CrI₂ [P2₁, No. 4]
functional: SCAN
largest local magnetic moment (spin contribution): 3.798 Bohr magnetons
experiment: CrI2 (Cmc21): ordered moment 2.95 μB (for Cr, 8 K, time-of-flight neutron powder diffraction)